First-principles data

According to HSE06+BSE, MgGa2GeO6 in R3 has a n(589 nm) with excitonic effects of 1.998.

According to rVV10, ordered HfS0.25Se1.75 in #156 has a lowest zone-centre optic mode frequency (negative when imaginary) of 14.76 cm⁻¹.

At the SOGGA level, Ti3Zn2Al in #65 shows a mean density of states in a window of roughly ±0.2 eV centred on EF of 0.970 states/eV per atom.

At the DFT-r2SCAN level, Mg6TiO8 in #225 shows a length of lattice vector a of 8.427 Å, a ρ_calc of 3.570 g cm⁻³ and a mean nearest-neighbour (NN) spacing of 2.035 Å.

According to DFT-PBEsol, ZrCu2Si2 in #139 has a resistivity ρ at 300 K of 22.8 micro-ohm cm.

According to DFT-PBEsol, MgV2O6 in #12 (-3.6% uniaxial strain along [100], other dimensions held) has a directionally averaged long-wavelength refractive index of 2.054.

At the DFT-HSE06 level, HfWO5 in #38 shows a computed lowest direct band-gap energy E_dir of 1.373 eV.

According to PBEsol+U, K2NiF2Br2 in #12 has an average volume per atom of 21.4 Å3/atom.

According to DFT-HSE06, TaRuPt4 in #216 (on the lattice of TaRuNi4) has a lowest zone-centre optic mode frequency (negative when imaginary) of -117.5 cm⁻¹.

According to DFT-PBEsol, SrNiSnGe2 in #107 has a computed band gap of 0.00 eV.

According to DFT-HSE06, AlPOSe3 in #1 (remark: doubtful) has an average electron effective mass of 0.79 m0.

At the r2SCAN+rVV10 level, Pb3Bi2Te6 in #166 shows a ρ_calc of 7.888 g cm⁻³, a mean nearest-neighbour (NN) spacing of 3.167 Å, a length of lattice vector a of 4.494 Å, a unit-cell edge length c of 65.18 Å and a mean first-shell distance at the Te site of 3.206 Å.

According to DFT-PBEsol, SrLuCuSe2S in #36 has an average electron effective mass of 0.63 m0.

At the PET-OMat-S (machine-learned potential) level, InBiSe2 in R3m shows a lowest zone-centre optic mode frequency (negative when imaginary) of 45.42 cm⁻¹.

At the PET-OMAD-S+D3(BJ) (machine-learned potential) level, In2GaAl3P6 in #115 shows an average volume per atom of 21.3 Å3/atom.

At the MACE-MPA-0+D3(BJ) (machine-learned potential) level, ordered Zr0.5Ti0.5Br4 in #3 shows a lowest zone-centre optic mode frequency (negative when imaginary) of 32.08 cm⁻¹.

When LuVO4 (I41/amd) is measured, the volume is 12.80 Å³/atom (298 K, diffraction). According to WC, LuVO4 in #13 has an average volume per atom of 10.9 Å3/atom.

According to DFT-PBEsol, Ag2Al2S3Te in #5 has an average volume per atom of 22.7 Å3/atom.

According to DFT-PBEsol, ScY2AlN4 in #82 has an elastic stiffness constant C13 of 130.4 GPa, an elastic stiffness constant C33 of 146.9 GPa, an elastic stiffness constant C44 of 68.71 GPa, a Hill-averaged Poisson ratio of 0.381, a longitudinal acoustic velocity (polycrystalline average) of 6.636 km s⁻¹ and a transverse sound velocity vt of the polycrystalline aggregate of 2.911 km s⁻¹.

According to SCAN+rVV10, GaAl3AsBi3 in #156 has a mean density of states in a window of roughly ±0.2 eV centred on EF of 0.059 states/eV per atom.

At the MS0 level, Al3AsSb2 in P3m1 shows an average electron effective mass of 0.15 m0.

According to MACE-MPA-0 (machine-learned potential), GaAlNP in R3m has an arithmetic mean of the Voigt and Reuss shear moduli of 42.84 GPa, an aggregate Young's modulus Y (VRH) of 110.7 GPa, an elastic stiffness constant C11 of 144.6 GPa, an elastic stiffness constant C12 of 58.55 GPa, an elastic stiffness constant C13 of 49.80 GPa and an elastic stiffness constant C33 of 195.1 GPa.

According to DFT-HSE06, MoZrCrRu in #99 has a ΔHf of 0.09 eV atom⁻¹.

According to EAM (force field), Ag9Cu in #123 has an elastic stiffness constant C44 of 48.18 GPa, a Hill-averaged Poisson ratio of 0.366, a longitudinal acoustic velocity (polycrystalline average) of 3.811 km s⁻¹, a transverse sound velocity vt of the polycrystalline aggregate of 1.751 km s⁻¹ and a Debye characteristic temperature from elastic data of 230.0 K.

At the optB88-vdW level, Pt7Ni in #225 (+1% biaxial strain in the (001) plane) shows a mean density of states in a window of roughly ±0.2 eV centred on EF of 1.745 states/eV per atom, a spin polarization near the Fermi level of -24.50 % and a highest spin moment of any atom of 0.863 μB.

At the DFT-HSE06 level, InB3P2Sb2 in #35 shows a mean density of states in a window of roughly ±0.2 eV centred on EF of 0.344 states/eV per atom.

According to DFT-r2SCAN, RbZn4P2As in #123 has a hole effective mass mh* harmonically averaged over directions of 0.325 m0.

According to DFT-r2SCAN, ZnBAlS4 in #82 has an average volume per atom of 18.7 Å3/atom.

According to DFT-r2SCAN, Ru5Rh3 in #38 has a ΔHf of 0.02 eV atom⁻¹.

According to HISS, Ca2Co2BSi in #71 (-3% biaxial strain in the (100) plane) has a computed band gap of 0.00 eV.

At the DFT-PBEsol level, Mg3RhAl3Si2 in #189 shows a mean density of states in a window of roughly ±0.2 eV centred on EF of 0.387 states/eV per atom.

According to GFN1-xTB (tight binding), CGe2Si5 in #121 (+0.75% shear strain between [110] and [001]) has a strain energy of 0.225 meV/atom and a τ of 0.494 GPa.